Calculated properties

SrCa$_{2}$Te$_{3}$ (Immm, #71), (001)-oriented surface, 20.4 Å thin film
functional: LDA
surface energy: 0.80 J/m²

BaIr$_{2}$In$_{5}$ (Immm, #71)
functional: r2SCAN+SOC
density of states within about 0.2 eV of the Fermi level: 0.484 states/eV per atom

avogadrite (potassium tetrafluoroborate) (Pnma, #62)
functional: PET-MAD-S 1.6 (machine-learned potential)
volume: 13.4 Å³ per atom
expt.: volume = 13.97 Å³/atom (diffraction)

ZrCu$_{2}$Ga (Fm$\bar{3}$m, #225), (110)-oriented surface, 4.3 Å thin film
functional: rev-vdW-DF2
work function: 4.52 eV

InGe3 (I4/mmm)
functional: r²SCAN
remark: doubtful: the cell and its end members may not have kept one structure
energy of mixing from In and Ge in the I4/mmm structure: 23.09 meV/atom

Fe4Co2SnSi (P-4m2)
functional: GGA-PBEsol
density of states within about 0.4 eV of the Fermi level: 0.736 states/eV per atom
largest spin moment on one atom: 2.764 μB

In8N3As5 (I-4m2), S substituting for As (site 2 of 2), 1 in 10
functional: r²SCAN
substitution energy: -1.42 eV

Cs$_{2}$ZnPo$_{2}$ (C2/c, #15), point defect Ba$_\text{Cs}$, on 1 of 12 sublattice sites
functional: MS1
remark: doubtful: the moment doesn't fit the electron count, so bands are partly filled on this k-mesh
calculated widest gap near the Fermi level: 1.417 eV
calculated gap between filled and empty levels: 0.000 eV

K$_{3}$NbSe$_{2}$Te$_{2}$ (Fmm2, #42)
functional: DSH
calculated widest gap near the Fermi level: 2.824 eV
calculated gap between filled and empty levels: 2.824 eV

Y$_{3}$C, (11$\bar{2}$0)-oriented slab, around 7 angstroms thick, outermost yttrium swapped out for scandium
functional: r²SCAN
calculated band gap: 0.00 eV

Sr$_{2}$Ir$_{2}$GaSi (P4mm, #99), point defect Al$_\text{Si}$, on 1 of 4 sublattice sites
functional: r²SCAN
lattice constant a: 4.277 Å
lattice constant c: 7.716 Å
mean distance from the doped site to its 4 nearest neighbours: 2.478 Å
change in volume per atom: 1.282 %

AgCo$_{2}$NiF$_{8}$, (010)-oriented slab, ~10 Å thick, indexed on the ordered crystal's axes, outermost F replaced by Br
functional: HSE
magnetic moment: 0.68 μB per atom

Sn$_{2}$Si$_{5}$C (Cm, #8), (010)-oriented surface, 7.7 Å thin film
functional: PET-OMAD-S (machine-learned potential)
surface energy: 1.15 J/m²

MnFe$_{2}$Ni (P3m1, #156)
functional: HSE12s
calculated band gap: 0.00 eV

YSi2 (P6/mmm)
functional: AM05
density of states within about 0.4 eV of the Fermi level: 0.521 states/eV per atom

Mg$_{2}$NiGa$_{8}$ (P4/mmm, #123), point defect Vac$_\text{Mg}^{×}$, 33 atoms per supercell, pure elements as reference
functional: PET-OMat-S (machine-learned potential)
formation energy: 0.38 eV

Mg14YSn (P-6m2), neutral Mg vacancy (next to 10 Mg and 2 Sn), 32-atom cell, from the pure elements
functional: HSE
remark: doubtful: it includes the strain energy of another functional's geometry
formation energy: 0.82 eV

K2NiF4-type dicalcium silicate (I4/mmm, #139)
functional: DD-RSH-CAM
calculated widest gap near the Fermi level: 8.169 eV
calculated gap between filled and empty levels: 8.169 eV

Fe$_{3}$Ga (Pm$\bar{3}$n, #223), point defect Si$_\text{Ga}$, on 1 of 8 sublattice sites
functional: r²SCAN
density of states within about 0.4 eV of the Fermi level: 0.507 states/eV per atom
spin polarisation near the Fermi level: -21.95 %
net spin moment of the cell: 58.28 μB
largest spin moment on one atom: 2.570 μB

Zr$_{3}$Ti$_{2}$Zn, (110)-oriented slab, thickness t ≈ 9 Å
functional: vdW-DF3-opt1
work function: 4.08 eV

BeCdHgS$_{3}$ (P3m1, #156), point defect Vac$_\text{Hg}^{×}$, 24 atoms per supercell, pure elements as reference
functional: PET-OMat-S+D3(BJ) (machine-learned potential)
formation energy: 1.95 eV

YMn4Si2(100) surface (No. 65), 9.6 Å slab
functional: LDA
work function: 4.68 eV

Ga$_{6}$AlSb$_{7}$ (R3, #146)
functional: PBE0
calculated widest gap near the Fermi level: 1.719 eV
calculated gap between filled and empty levels: 1.719 eV

FeNiSe$_{4}$ (C2/m, #12), 2D slab, layer count 2
functional: rMS-RPBEl
density of states within about 0.2 eV of the Fermi level: 0.462 states/eV per atom
spin polarisation near the Fermi level: -44.14 %
largest spin moment on one atom: 1.502 μB

Co$_{2}$NiCu (P3m1, #156)
functional: vdW-DF-C09
density of states within about 0.2 eV of the Fermi level: 0.789 states/eV per atom
mean Fermi velocity: 3.487 10⁵ m/s
spin polarisation near the Fermi level: -54.50 %
largest spin moment on one atom: 1.562 μB

RbNiBr$_{3}$ (rubidium nickel tribromide) (P6$_{3}$/mmc, #194), (10$\bar{1}$0)-oriented surface, 18.8 Å thin film
functional: HISS
remark: not the ground state
calculated band gap: 4.08 eV

BaZnCr$_{2}$O$_{8}$ (R$\bar{3}$, #148), point defect Vac$_\text{Cr}^{×}$, periodic cell with 36 atoms
functional: GGA-PBEsol
net spin moment of the cell: 6 μB
largest spin moment on one atom: 1.376 μB

Sr$_{2}$In$_{3}$Bi$_{2}$ (C2/m, #12), (110)-oriented surface, 9.5 Å thin film
functional: TM
remark: doubtful: it includes the strain energy of another functional's geometry
surface energy: 0.52 J/m²

ordered Sr$_{1.5}$Ca$_{0.5}$Zn (P4/mmm, #123), (110)-oriented surface, 8.2 Å thin film
functional: r2SCAN+SOC
work function: 2.73 eV

RuB (ruthenium monoboride) (Immm, #71)
functional: r2SCAN+SOC
density of states within about 0.2 eV of the Fermi level: 0.295 states/eV per atom
mean Fermi velocity: 6.453 10⁵ m/s

MgAl$_{2}$Se$_{4}$ (R$\bar{3}$m, #166), 2D slab, layer count 2
functional: HLE17
ionization energy: 6.39 eV

LaYGa$_{2}$Al$_{2}$ (P$\bar{3}$m1, #164)
functional: GGA-PBEsol
remark: without LO-TO splitting
highest zone-center phonon: 348 cm⁻¹